Simulation summary

rock-salt GaN (space group Fm-3m) by HSE06 hybrid DFT → V/N 9.3 A^3/atom; vs experiment: GaN (P63mc): volume 11.52 Å³/atom (diffraction)
Y2IrAuC (space group P4/mmm) by r2SCAN meta-GGA → V/N 19.2 A^3/atom
PtPd2Al (space group P4/mmm) by r2SCAN meta-GGA → V/N 14.6 A^3/atom
B2NP (space group Pmc21) by DFT (PBEsol) → V/N 8.6 A^3/atom